1. TiAg5 (P4/mmm, tetragonal): PET-OMat-S (machine-learned potential) volume per atom 17.7 Å3/atom
2. Fe2Pt2Ga (C2/m): SCAN+rVV10 (remark: doubtful: it relaxed to a cell whose proportions differ from the given one's by over 8%) volume per atom 13.5 Å3/atom
3. Ba4SbBiO (I4mm, tetragonal): AM05 volume per atom 36.3 Å3/atom
4. CsCl-type RhIn (Pm-3m, cubic), +0.8% biaxial strain in the (110) plane: OFR2 volume per atom 16.4 Å3/atom; vs observed: unstrained RhIn (Pm-3m): volume 16.32 Å³/atom (diffraction)